## cubic Cs2AgInCl6, in the unit cell of Cs2AgBiCl6
GGA-PBEsol results
remark: without LO-TO splitting
top zone-centre optical mode: 242 cm⁻¹
lab value: unstrained Cs2AgInCl6 (Fm-3m): highest zone-centre phonon 298 cm⁻¹ (powder, Raman spectroscopy)

## tetragonal MgZn2WN4 (I-42m, no. 121)
M11 results
calculated band gap: 8.82 eV

## cubic Gd3GaO (Pm-3m, no. 221)
PBEsol+SOC results
remark: not the ground state
magnetization M: 4.22 μB/atom

## NaCl-type MgSe, at 4.5 GPa
r²SCAN results
cell volume per atom: 19.2 Å³/atom

## Cd3Sn3Bi2AsSb3 (Cm)
PET-OMAD-S (machine-learned potential) results
vt (polycrystal): 1.325 km s⁻¹
Debye temperature ΘD from the average sound velocity: 137.3 K

## monoclinic Y2Ge2O7 (C2/m, no. 12)
evGW0@r2SCAN results
calculated lowest direct bandgap: 6.811 eV

## MgGeSb2 (I-42d), at 1.5 GPa
HSE results
calculated lowest direct bandgap: 1.125 eV

## SrPbHgO2ICl (Cm)
MACE-MPA-0 (machine-learned potential) results
cell volume per atom: 26.3 Å³/atom